Within r2SCAN+D3(BJ), tetragonal ZnI2 (P42/nmc) is found to have a mean atomic volume of 36.1 A^3/atom.
Within MACE-MPA-0 (machine-learned potential), monoclinic In2Ge2O7 is found to have a mean atomic volume of 13.5 A^3/atom. Measurements on it find a volume of 12.54 Å³/atom (diffraction).
Within PET-OMat-S (machine-learned potential), hexagonal Co2Th (P6/mmm) is found to have a mean atomic volume of 17.9 A^3/atom.
monoclinic ordered Hf0.5Ti0.5O2 (P2/c) was studied in DFT (PBEsol), where its mean atomic volume equals 12.6 A^3/atom.